Simulation summary

Calculations on AlB2-type HfB2 (P6/mmm) with CHGNet 0.3.0 (machine-learned potential) yield a volume of 10.0 Å³/atom. Measurements on it find a volume of 9.90 Å³/atom (diffraction).

Calculations on intermetallic CrFeNi2 (P4mm, tetragonal) with PBE yield a calculated energy band gap of 0.00 eV.

With PBE, we obtain for Ga7P6As (Imm2) (+2% uniaxial strain along [100]) an electron band mass of 0.08 m_e.

With PBEsol, we obtain for Zr2CuZnSi4 (P-4m2) a calculated energy band gap of 0.00 eV.

With PBE, we obtain for α-gallium oxide (-0.5% (11-20) biaxial strain) a volume of 10.0 Å³/atom. When unstrained Ga2O3 (C2/m) is measured, the volume is 10.44 Å³/atom (273 K, diffraction).

With PBE, we obtain for Al3AsSb2 (P3m1, trigonal) a stiffness matrix element C33 of 115.7 GPa, a stiffness matrix element C44 of 24.96 GPa, a Voigt-Reuss-Hill Poisson ratio ν_VRH of 0.260, an empirical Vickers hardness estimate of 4.614 GPa, an aggregate compressional wave velocity VP of 4.882 km/s and a transverse sound velocity vt of the polycrystalline aggregate of 2.780 km/s.

Calculations on GaAlAsBi (I2_12_12_1, orthorhombic) (-1% (001) biaxial strain) with r2SCAN yield a cell parameter a of 5.957 angstrom, a unit cell dimension b of 5.963 angstrom, a lattice parameter c of 12.04 angstrom, a density of 5.911 g/cm³, an avg. NN distance rNN of 2.534 angstrom and a minimum first-shell coordination distance d_min of Al of 2.470 angstrom.

Calculations on HfW2CN2 (P3m1, trigonal) (at a pressure of 2 GPa) with r2SCAN yield a volume of 12.9 Å³/atom.

Calculations on Cd2Mg2S3Te (Pmmm, orthorhombic) with r2SCAN yield a volume of 21.3 Å³/atom.

Calculations on ordered Hf0.5Zr0.5O2 (P2_1/c, monoclinic) with PBEsol yield a minimum nearest-neighbour distance for Zr of 2.094 angstrom.

Calculations on rock-salt titanium nitride (Fm-3m, cubic) (+3.6% biaxial (001) strain at constant perpendicular cell length) with PBE (remark: without LO-TO splitting) yield a highest phonon wavenumber at q = 0 (without LO–TO splitting) of 488 1/cm.

Calculations on cobalt nickel silicide (CoNiSi) (Amm2, orthorhombic) with MACE-MPA-0 (machine-learned potential) yield a formation energy from the elements of -0.45 eV per atom.

Calculations on marcasite iron disulfide (+3% (001) biaxial strain) with HSE06 yield a calculated min. direct gap of 2.596 eV.

Calculations on 8H-silicon carbide (P6_3mc, hexagonal) (uniaxial strain ε = -3% along [0001]) with HSE06+D4 yield a calculated min. direct gap of 3.836 eV. When unstrained SiC (3C, F-43m) is measured, the smallest direct gap is 6.0 eV (298 K).

With PBEsol, we obtain for Cs2AuAsCl6 (Fm-3m) a formation energy from the elements of -1.16 eV per atom.

Calculations on Hf2ZrTiO8 (Pmm2) with LDA (remark: doubtful) yield an electron band mass of 2.04 m_e.

With PBE, we obtain for Co2HfSi2 (I4/mmm) (-4.5% biaxial strain in the (001) plane) a volume of 12.7 Å³/atom.

Calculations on Mn5B2As (I4/mcm, tetragonal) with PBE yield a volume of 10.4 Å³/atom.

With rev-vdW-DF2, we obtain for ordered Sn0.5Ge0.5Se2 (P-3m1, trigonal) (uniaxial [0001] strain of +2.4%, laterally clamped) a density of states within about 0.2 eV of the Fermi energy of 0.311 states/eV per atom, a strain energy per atom of 1.121 meV/atom and a uniaxial stress (+ tensile, − compressive) of 0.544 GPa.

Calculations on CdCoAsCl (R3m, rhombohedral) (at a pressure of 1 GPa) with PBEsol yield a calculated energy band gap of 0.00 eV.

With PBEsol, we obtain for Ba8Sb4OH2 (I4/mmm, tetragonal) a volume of 33.5 Å³/atom.

Calculations on Mg2TiGeO6 (R3, rhombohedral) (at a pressure of 15 GPa) with r2SCAN yield an electron band mass of 1.78 m_e.

Calculations on lead tin titanium oxide (Pb2SnTiO6) (R3m, rhombohedral) (uniaxial [0001] strain of +1.6%, laterally clamped) with LDA yield a harmonic mean of the directional hole effective masses of 0.979 m_e.

With PBE+U, we obtain for rubidium silver vanadium fluoride (RbAgVF6) (Imma, orthorhombic) a cell parameter a of 7.531 angstrom, a unit cell dimension b of 7.652 angstrom and a lattice parameter c of 10.70 angstrom.

With PBEsol, we obtain for MnP-type palladium monosilicide a volume of 14.6 Å³/atom. In the lab, PdSi (Pnma) shows a volume of 14.51 Å³/atom (diffraction).

With PBEsol, we obtain for cesium gold sulfide (Cs4Au6S5) (P31m, trigonal) (+3% (0001) biaxial strain) an εzz (z normal to the (0001) plane) of -3.782 %.

Calculations on sodium cobalt zirconium fluoride (NaCoZr2F11) (C2/m, monoclinic) (uniaxial strain ε = -2% along [010]) with PET-OMat-S (machine-learned potential) yield a volume of 14.6 Å³/atom. Experiment gives unstrained NaCoZr2F11 (C2/m) a volume of 13.98 Å³/atom (293 K, diffraction).

With PET-MAD-S 1.6 (machine-learned potential), we obtain for a 2D form of carbon (strained -1.5% along both in-plane axes) a strain energy per atom of 14.01 meV/atom and an average in-plane stress σ2D (+ tensile, − compressive) of -6.535 N/m.

With WC, we obtain for Fe2PtCo (Cmmm) a net magnetization of 1.83 Bohr magnetons per atom.

With PBEsol, we obtain for intermetallic Ni3Al5 (P4/mmm, tetragonal) (-1% (001) biaxial strain) a calculated energy band gap of 0.00 eV.

Calculations on ruthenium tantalum oxide (RuTaO4) (Cmmm, orthorhombic) (at a pressure of 5 GPa) with PET-OMat-S (machine-learned potential) yield a volume of 11.2 Å³/atom.

Calculations on ordered Cd0.5Zn0.5S (P3m1, trigonal) with PET-MAD-S 1.6 (machine-learned potential) yield a formation energy from the elements of -0.90 eV per atom.